## H2Cd2O2BrCl (No. 156)
SevenNet-0+D3(BJ) (machine-learned potential) results
enthalpy of formation: -1.18 eV atom⁻¹

## HgS, (110)-oriented film, ~12 Å thick
HSE06@PBE results
calculated lowest direct band-gap energy E_dir: 1.147 eV

## half-Heusler MgCuSn, (110) slab, 6.6 Å thick film
DFT-LDA results
WF: 4.41 eV

## NiSi (No. 59), (010) slab, 9.8 Å thick film
AM05 results
calculated band gap: 0.00 eV
lab value: bulk NiSi (Pnma): band gap 0 eV (a metal, no gap)

## GaInAsSb (P3m1), neutral Ga vacancy (next to 4 As), 36-atom cell, from the pure elements
r²SCAN+rVV10 results
remark: doubtful: it includes the strain energy of another functional's geometry
formation energy: 3.32 eV

## CuPt-ordered InGaAs2 (R3m), Si substituting for Ga, 1 in 7
r²SCAN+D3(BJ) results
substitution energy: 1.63 eV

## ScZnInO4 (No. 74)
GGA-PBE results
lattice parameter along the a axis: 6.302 Å
b-axis length: 6.332 Å
c: 8.952 Å

## ordered Mg1.5Zn0.5GeO4 (No. 164)
mBJ results
conduction-band effective mass: 0.46 m0

## D019 Ti3Al, Zn incorporated on the Al sublattice, 1 of 6 replaced
DFT-LDA results
remark: doubtful: it includes the strain energy of another functional's geometry
substitution energy: 0.74 eV

## YAl2N3 (No. 164), (10-10) slab, 10.8 Å thick film
GGA-PBE results
avg. NN distance rNN: 1.963 Å
geometric slab thickness excluding atomic radii: 9.398 Å
min. internuclear distance: 1.817 Å

## VReS4 (P-6m2), Sb substituting for S (next to 3 Re), 6.25% Sb
PBE+D3(BJ) results
electronic DOS in a window of about ±0.4 eV centered on the Fermi energy: 0.591 states/eV per atom

## fluorite-type Al2Cu (No. 225)
PET-OMat-S (machine-learned potential) results
enthalpy of formation: -0.19 eV atom⁻¹
lab value: Al2Cu (I4/mcm): formation enthalpy -9.75 kcal/mol (298 K)

## PdSe (No. 84), Sb incorporated on the Pd sublattice (site 3 of 3), 1 of 16 replaced
GGA-PBE results
substitution energy: 0.32 eV

## Li8SiGeO8 (Amm2)
LAK results
mixing energy relative to Li4GeO4 and Li4SiO4 in the Cmcm structure: 2.370 meV/atom

## beta-MoSi2, (0001) slab, 8.8 Å thick film
GGA-PBEsol results
avg. NN distance rNN: 2.492 Å
geometric slab thickness excluding atomic radii: 6.647 Å
min. internuclear distance: 2.433 Å

## NbAl (P-6m2)
GGA-PBE results
cell volume per atom: 17.4 Å^3/atom

## TaVO5 (P21/m), N substituting for O (next to 1 V), 5% N
PBE+U results
net magnetic moment of the simulation cell (spin only): 1 Bohr magnetons
largest on-site spin moment: 0.501 Bohr magnetons

## B6PN5 (P31m)
GFN1-xTB (tight binding) results
compression modulus: 321 GPa

## α-GaF3
LAK results
calculated widest gap in the density of states around EF: 5.496 eV
calculated HOMO-LUMO gap: 5.496 eV
lab value: band gap 9.8 eV

## HfGeSi4N8 (No. 6)
GGA-PBEsol results
average nearest-neighbor distance around Ge (CN = 4): 1.852 Å
average nearest-neighbor distance around Hf (CN = 4): 1.982 Å

## FeCo4 (No. 139)
EAM (force field) results
cell volume per atom: 11.2 Å^3/atom

## cubic PbF2
GGA-PBEsol results
speed of sound (longitudinal, polycrystalline): 3.711 km/s
transverse sound velocity vt of the polycrystalline aggregate: 1.740 km/s
elastic Debye temperature θD: 226.5 K
lab value: longitudinal speed of sound 3.407 km/s (fluorite, 298 K, Hill average of single-crystal elastic constants, resonance), transverse speed of sound 1.7 km/s (fluorite, single crystal, 298 K, Hill average of single-crystal constants, resonance), Debye temperature 218 K (β)

## Si3Ge2Sn (No. 156), (11-20) slab, d_slab = 4.0 Å, hydrogen termination
r²SCAN results
calculated lowest direct band-gap energy E_dir: 2.305 eV

## ordered GeSe0.5Te0.5 (No. 8)
r²SCAN results
min. internuclear distance: 2.609 Å

## MgCd2O3 (No. 156), (11-20) slab, 6.9 Å thick film
RPBE results
remark: doubtful: it includes the strain energy of another functional's geometry
surface energy γ: 0.81 J m⁻²

## AlScO3 (No. 12)
GGA-PBE results
calculated band gap: 4.08 eV

## TiSi (No. 65), (010) slab, 8.3 Å thick film
LDA (VWN) results
electronic DOS in a window of about ±0.2 eV centered on the Fermi energy: 0.859 states/eV per atom

## As2Te3 (No. 12), nanosheet, 3 monolayers
DFT-LDA results
conduction band minimum below the vacuum level: 4.44 eV

## wurtzite LiBr, (10-10) slab, 10.7 Å thick film
PET-MAD-S 1.6+D3(BJ) (machine-learned potential) results
surface energy γ: 0.28 J m⁻²

## η2-AlCu (No. 12)
r²SCAN results
electronic DOS in a window of about ±0.4 eV centered on the Fermi energy: 0.200 states/eV per atom

## M-YTaO4, (010) slab, 5.5 Å thick film
MACE-MPA-0+D3(BJ) (machine-learned potential) results
surface energy γ: 1.46 J m⁻²

## TiO2 (No. 227), F incorporated on the O sublattice, x_F = 6.25%
GGA-PBE results
calculated widest gap in the density of states around EF: 3.244 eV
calculated HOMO-LUMO gap: 0.000 eV
lab value: undoped TiO2 (anatase, I41/amd): band gap 3.2 eV